{"formula": "CsLu7S11", "sg": "Cmce", "xc": "HSE06+D3", "V/N [Å^3/atom]": 24, "observed": "volume 25.13 Å³/atom (293 K, diffraction)"}
{"formula": "L12 Rh3Ta", "sg": "Pm-3m", "xc": "r²SCAN", "V/N [Å^3/atom]": 14, "observed": "volume 14.38 Å³/atom (diffraction)"}
{"formula": "BeAl2O4 (beryllium aluminum oxide)", "sg": "Pnma", "xc": "HSE06+D3", "enthalpy of formation [eV/atom]": -3.2, "observed": "formation enthalpy -2298.5 kJ/mol (chrysoberyl, 298 K)"}
{"formula": "spinel CuRh2S4", "sg": "Fd-3m", "xc": "vdW-DF3-opt2", "net magnetic moment μ [Bohr magnetons per atom]": 0.0}
{"formula": "monoclinic Cu2GeS3", "xc": "LAK", "calculated direct band gap [eV]": 0.48, "observed": "band gap 1.65 eV (powder, 295 K, quantum-efficiency edge)"}
{"formula": "In4Te3 (indium telluride)", "sg": "Pnnm", "xc": "revPBE+D3", "V/N [Å^3/atom]": 31, "observed": "volume 31.62 Å³/atom (diffraction)"}
{"formula": "zinc-blende AlP", "sg": "F-43m", "xc": "GGA-PBE", "remark": "without LO-TO splitting", "highest phonon wavenumber at q = 0 (without LO–TO splitting) [1/cm]": 427, "observed": "zone-centre TO phonon 54.6 meV (300 K)"}
{"formula": "rutile F2Mn", "xc": "GGA-PBEsol", "elastic constant C33 [GPa]": 161, "elastic constant C44 [GPa]": 25.8, "elastic constant C66 [GPa]": 66.7, "observed": "C33 169.1 GPa (single crystal, 200 K, ultrasonic velocity), C44 31.85 GPa (rutile, single crystal, 300 K, ultrasonic velocity), C66 67.7 GPa (rutile, single crystal, ultrasonic light diffraction)"}